1. rhombohedral CoMo (space group R-3m, rhombohedral), +0.75% biaxial strain in the (0001) plane: DFT-PBE atomic volume 13.5 Å³ per atom
2. wurtzite GaAs (space group P63mc), -2.4% uniaxial strain along [1-100], other dimensions held: HSE06@PBE theoretical E_g 1.18 eV [observed: unstrained GaAs (phase not stated): band gap = 1.43 eV (near room temperature)]
3. Hf3Pt2Si3 (space group Cmcm): DFT-PBE atomic volume 16.6 Å³ per atom
4. Li2Ag (space group P6/mmm): DFT-PBEsol formation enthalpy -0.15 eV per atom
5. monoclinic ordered In0.4Ga0.2Al0.4Sb (space group Cm, monoclinic): optB88-vdW theoretical minimum vertical band gap 0.201 eV
6. trigonal AsGa3N2 (space group P3m1, trigonal), +1% biaxial strain in the (0001) plane, other dimensions held: WC theoretical E_g 0.00 eV
7. tetragonal CuGd2O4 (space group I4/mmm, tetragonal): DFT-PBEsol (remark: doubtful) density of states within about 0.2 eV of the Fermi energy 0.110 states/eV per atom, spin polarization near E_F 6.99 %
8. Al (space group Fm-3m): DFT (LDA) atomic volume 15.6 Å³ per atom [observed: volume = 16.60 Å³/atom (diffraction)]
9. Sn3S2Se4 (space group C2/m): PBE+D3(BJ) (remark: without LO-TO splitting) maximum zone-center phonon frequency (no LO-TO splitting) 291 cm⁻¹
10. trigonal ordered Cd0.25Mg0.75S0.75Te0.25 (space group P3m1, trigonal), +2% biaxial strain in the (0001) plane: DFT-PBEsol atomic volume 26.0 Å³ per atom
11. body-centered cubic Nb, +2% biaxial strain in the (001) plane: DFT-PBEsol (remark: doubtful) E(ε) − E(0) 9.643 meV/atom
12. GeSb2Te4, 2D sheet: DFT (LDA) E_vac − E_CBM 4.38 eV
13. orthorhombic ordered Ta0.25Nb0.75N (space group Imm2, orthorhombic), +2.4% biaxial strain in the (001) plane: MACE-MPA-0 (machine-learned potential) atomic volume 11.2 Å³ per atom
14. InGa3TeSe3 (space group P3m1), +3% biaxial strain in the (0001) plane, other dimensions held: DFT-HSE06 (remark: doubtful: the step to a band edge, which was taken from another method's bands, may not hold here) theoretical minimum vertical band gap 0.514 eV
15. cristobalite-type BO4P, +1.6% biaxial strain in the (001) plane, other dimensions held: MACE-MPA-0+D3(BJ) (machine-learned potential) E(ε) − E(0) 1.622 meV/atom, average in-plane normal stress (+ tensile, − compressive) 1.500 GPa
16. SSe3SnV, 2D sheet, +1.6% biaxial strain in its plane: DFT-PBE largest single-site spin moment (m_max) 1.128 μ_B
17. PtRhCo2 (space group P2/m): DFT (LDA) density of states within about 0.2 eV of the Fermi energy 1.526 states/eV per atom, average band velocity magnitude at E_F 2.247 10⁵ m/s, spin polarization near E_F -54.74 %, largest single-site spin moment (m_max) 1.851 μ_B
18. tetragonal ordered Mg0.5Cd0.5PbO2 (space group I4mm, tetragonal), +0.8% biaxial strain in the (001) plane: rVV10 (remark: doubtful: the gap is so narrow that the bands may be inverted) m_e* 0.31 m_0
19. rhombohedral IrLaO6Pb2 (space group R-3, rhombohedral): TPSS density of states within about 0.2 eV of the Fermi energy 0.633 states/eV per atom, largest single-site spin moment (m_max) 0.000 μ_B
20. ordered Hf0.5Zr0.5BiBr, 2D sheet, +1.5% biaxial strain in its plane: DFT (LDA) work function φ 4.48 eV
21. trigonal GeSn2Te3 (space group P-3m1, trigonal), +2.4% uniaxial strain along [1-100], other dimensions held: DFT-PBE (remark: doubtful: the gap is so narrow that the bands may be crossed or inverted) theoretical minimum vertical band gap 0.129 eV
22. rhombohedral GaInO6Zn3 (space group R3m, rhombohedral): AM05 theoretical minimum vertical band gap 1.088 eV
23. SnSi4C5 (space group Imm2), +1% biaxial strain in the (001) plane, other dimensions held: DFT (LDA) hole effective mass m_h* harmonically averaged over directions 0.596 m_0
24. orthorhombic In3NSb2 (space group Immm, orthorhombic): DFT (LDA) (remark: doubtful: it includes the strain energy of another functional's geometry) formation enthalpy 0.06 eV per atom